DFT-r2SCAN predicts that Al₄Na₁₁KF₂₄ (R3, no. 146) has a volume per atom of 12.1 A^3/atom.
DFT-r2SCAN predicts that Y3InN4 (I4/mmm) has a volume per atom of 14.2 A^3/atom.
DFT-r2SCAN gives Hg₂Y (P6/mmm, no. 191) a volume per atom of 23.8 A^3/atom. In experiments on it, the volume is 23.23 Å³/atom (diffraction).
r²SCAN+U gives Mo₂MgO₄ (Fd3̄m, no. 227) a volume per atom of 12.1 A^3/atom.
DFT-r2SCAN predicts that Th₂Si (I4/m, no. 87) has a volume per atom of 27.3 A^3/atom.
DFT-r2SCAN gives Y₂CaSe₃ (P3̄m1, no. 164) a volume per atom of 24.6 A^3/atom.
r²SCAN+D4 gives Cu₂Li₄Te₃ (P3̄m1, no. 164) a volume per atom of 20.9 A^3/atom.
DFT-r2SCAN gives Cu5Zn4Al (P-3m1) a volume per atom of 12.9 A^3/atom.
DFT-r2SCAN gives Y4C2F (Imma) a volume per atom of 19.0 A^3/atom.
r²SCANh predicts that Li3Ta3OS2F12 (P4/n) has a volume per atom of 15.8 A^3/atom.
DFT-r2SCAN gives BiSnCs (Pnma, no. 62) a volume per atom of 48.2 A^3/atom.
r²SCAN+rVV10 predicts that CaCuOI2 (C2/m) (no spin) has a volume per atom of 25.3 A^3/atom.